orthorhombic Bi$_2$RuFeO$_6$ [Pmm2, orthorhombic] | rev-vdW-DF2 (remark: doubtful) | atomic volume 13.4 Å3/atom
HfZrTi2Se8 [P3m1], -1% biaxial strain in the (0001) plane | rev-vdW-DF2 | mean density of states in a window of roughly ±0.4 eV centred on E$_F$ 0.303 states/eV per atom | E$_{strained}$ − E$_{unstrained}$ 1.969 meV per atom | avg. in-plane stress (+ = tension) -1.289 GPa
CdHgTe2 [P3m1] | DFT-r2SCAN (remark: without LO-TO splitting) | top zone-centre optical mode 139 cm-1
rhombohedral MgHgS$_2$ [R3m, rhombohedral], (0001) in-plane biaxial strain of -2.4% | DFT-PBEsol | unit cell dimension a 3.998 Å | c 20.23 Å | density 5.142 g/cc | average nearest-neighbor distance 2.456 Å | shortest S nearest-neighbour distance 2.435 Å | longest S bond length in the first coordination shell 2.521 Å
LaAlO3 [P3m1] | DFT-r2SCAN | theoretical bandgap 2.64 eV; vs observed: LaAlO3 (perovskite): band gap 5.6 eV (d-state bandgap)
monoclinic Sn$_4$SSe$_3$ [Pm, monoclinic] | B3LYP | theoretical bandgap 1.69 eV; vs observed: Sn4SSe3 (alloy, Pnma): band gap 0.99 eV (77 K)
rhombohedral AgIn$_2$ [R3m, rhombohedral], under 2 GPa | SCAN | mean density of states in a window of roughly ±0.2 eV centred on E$_F$ 0.352 states/eV per atom
tetragonal Hf$_3$Ti$_2$O$_{10}$ [I4/mmm, tetragonal] | DFT-r2SCAN | electron band mass 2.13 mₑ
rock-salt InN [Fm-3m] | rev-vdW-DF2 | theoretical bandgap 0.00 eV; vs observed: InN (phase not stated): band gap 0.7 eV (typical value)
trigonal PtS$_2$ [P-3m1, trigonal], uniaxially strained by +1.6% along [1-100], zero transverse strain | PET-MAD-S 1.6+D3(BJ) (machine-learned potential) (remark: doubtful: it relaxed to a cell whose proportions differ from the given one's by over 8%) | E$_{strained}$ − E$_{unstrained}$ 2.657 meV per atom | σ$_{uniaxial}$ (tensile > 0) 2.823 GPa
Sr2ScBiO6 [P4/mmm], on the lattice of Sr2ScNbO6 | DFT-PBE | average nearest-neighbor distance 2.168 Å | mean distance d$_{avg}$ of the 6 nearest atoms from the Bi site 2.035 Å
tetragonal WMoGeSi$_3$ [P4mm, tetragonal], (001) in-plane biaxial strain of -1% | DFT-r2SCAN | lattice strain perpendicular to the (001) planes 0.379 %
HfTa3C2As2 [P3m1] | MACE-MPA-0 (machine-learned potential) | atomic volume 14.6 Å3/atom
rhombohedral MgAl$_2$SnO$_6$ [R32, rhombohedral], under 4 GPa | DFT-PBEsol | atomic volume 9.4 Å3/atom
tetragonal MgFe$_3$Se$_4$ [P-4m2, tetragonal], ferromagnetic configuration | rev-vdW-DF2 | net magnetization 0.48 μB per atom
orthorhombic Ag$_3$Sb [Pmm2, orthorhombic], uniaxially strained by +1.6% along [100], zero transverse strain | DFT-r2SCAN | average nearest-neighbor distance 2.929 Å | shortest Sb nearest-neighbour distance 2.970 Å | longest Sb bond length in the first coordination shell 3.240 Å
orthorhombic Si$_2$CGe [Pmn2$_1$, orthorhombic], +1.5% (001) biaxial strain, out-of-plane dimension fixed | DFT-PBEsol (remark: doubtful) | E$_{strained}$ − E$_{unstrained}$ 6.146 meV per atom
HfTa2C2Si [P3m1], +4.5% shear strain between [0001] and [1-100] | DFT-PBE | mean density of states in a window of roughly ±0.2 eV centred on E$_F$ 0.416 states/eV per atom | E$_{strained}$ − E$_{unstrained}$ 7.076 meV per atom | σ$_{shear}$ 4.524 GPa
In3Ga2AlSb6 [Cm], +0.75% biaxial strain in the (001) plane | DFT-PBEsol | unit cell dimension a 23.42 Å | b lattice parameter 4.511 Å | c 7.721 Å | density 5.366 g/cc | average nearest-neighbor distance 2.715 Å | shortest Al nearest-neighbour distance 2.667 Å
rhombohedral Al$_3$V$_3$As$_8$ [R3, rhombohedral] | PET-OMat-S (machine-learned potential) | single-crystal elastic constant C44 13.96 GPa
orthorhombic Sr$_2$GaAl$_2$Ge [Pmm2, orthorhombic], (100) in-plane biaxial strain of +1.5% | PET-OMat-S (machine-learned potential) | E$_{strained}$ − E$_{unstrained}$ 3.411 meV per atom | avg. in-plane stress (+ = tension) 1.351 GPa
monoclinic Pt$_3$S$_2$Se$_4$ [Cm, monoclinic] | PET-OMAD-S (machine-learned potential) (remark: doubtful: it includes the strain energy of another functional's geometry) | E$_f$ -0.41 eV per atom
Sb2Te3, sheet, +1% biaxial strain in its plane | PBE+D4 (remark: without LO-TO splitting) | top zone-centre optical mode 176 cm-1
karrooite (MgTi2O5) [Cmcm], +2% biaxial strain in the (100) plane, other dimensions held | SCAN (remark: doubtful) | hole effective mass m$_h$* harmonically averaged over directions 1.147 mₑ